Calculated properties

cubic PbTiO3 [Pm-3m] by mBJ => calculated smallest direct gap 2.291 eV
GaBP2 [R3m] by rSCAN => calculated E_gap 0.69 eV
L12 Pd3Fe [Pm-3m], +1.2% biaxial strain in the (001) plane by PW91 => magnetization M 1.05 μ_B/atom; vs experimental value: unstrained Pd3Fe (Pm-3m): saturation moment per atom 1.1 μB (magnetic induction)
MgAlSe2I [P2/m], +3.6% shear strain between [001] and [010] by PBE+D3(BJ) => calculated smallest direct gap 1.472 eV
Sn2GeSiO8 [Cmm2] by DFT-PBE => lattice constant a 6.485 Å, cell length b 6.501 Å, cell length c 6.059 Å, D_calc 6.060 g cm⁻³, mean nearest-neighbour distance 1.890 Å, shortest bond length from Ge to its first coordination sphere 1.911 Å
B2 IrAl [Pm-3m] by DFT-PBEsol => B_0 247 GPa
VTiSi2 [Pmmm] by PET-MAD-S 1.6 (machine-learned potential) => formation energy from the elements -0.41 eV/atom
V2SiN [P4/mmm] by TPSS (remark: not the ground state) => electronic density of states near the Fermi level (within about 0.2 eV) 0.955 states/eV per atom, mean Fermi velocity ⟨v_F⟩ 3.147 10⁵ m/s, spin polarization near the Fermi level 17.27 %, largest local magnetic moment (spin contribution) 0.830 μB